Simulation summary

Cu₃Ti (Fm-3m) / EAM (force field) (remark: without LO-TO splitting) / highest-frequency Γ mode without LO–TO splitting: 262 cm-1
Ag₂ZnSiS₂Se₂ (Fmm2), at the lattice parameters of Ag₂CdSiS₂Se₂ / HSE06 / lowest zone-centre optic mode frequency (negative when imaginary): 47.52 cm-1
Fr₂CsI₃Cl₆ (C2/m) / PET-MAD-S 1.6 (machine-learned potential) / heat of formation: -1.41 eV atom⁻¹
Ga₄BP₄Sb (R3m), at 6 GPa / r2SCAN / calculated bandgap energy: 0.00 eV
ordered In₀.₂Ga₀.₈As (I-4m2) / r2SCAN / heat of formation: -0.43 eV atom⁻¹
RbCdIrIBr3Cl2 (P1) / HSE06 / density: 4.420 g/cm³ / mean NN distance: 2.569 angstrom / unit cell dimension a: 6.709 angstrom / length of lattice vector b: 6.924 angstrom / c lattice constant: 7.735 angstrom / mean separation ⟨d⟩ between bromine and its 2 closest neighbors: 2.642 angstrom
Mg2CoAl3 (P63/mmc) / PBEsol / lowest zone-centre optic mode frequency (negative when imaginary): 117.6 cm-1 / ab-plane electron-phonon resistivity at 300 K: 30.74 uOhm cm / phonon-limited resistivity along the c axis at 300 K: 20.85 uOhm cm / electron-phonon interaction constant lambda: 0.437 / electron mean free path λ (300 K): 5.748 nm
BaPdZn₂ (R3m) / PBEsol (remark: without LO-TO splitting) / highest-frequency Γ mode without LO–TO splitting: 202 cm-1
Co₃CuAl₂ (P4mm) / HSE06 (remark: doubtful: it relaxed to a cell whose proportions differ from the given one's by over 8%) / heat of formation: -0.31 eV atom⁻¹
Ca₄CoCuAg₂N₂ (I4/mmm) / r2SCAN / lowest zone-centre optic mode frequency (negative when imaginary): 44.72 cm-1
ordered Al₃.₅Ga₀.₅CO₄ (Cm) / LDA (remark: doubtful) / reciprocal of the direction-averaged inverse hole effective mass: 5.297 m_0
alpha-PbO2-type MgF₂ / r2SCAN (remark: without LO-TO splitting) / highest-frequency Γ mode without LO–TO splitting: 535 cm-1; vs observed: MgF2 (rutile, P42/mnm): highest zone-centre phonon = 511.2 cm⁻¹ (single crystal, 300 K, Raman spectroscopy)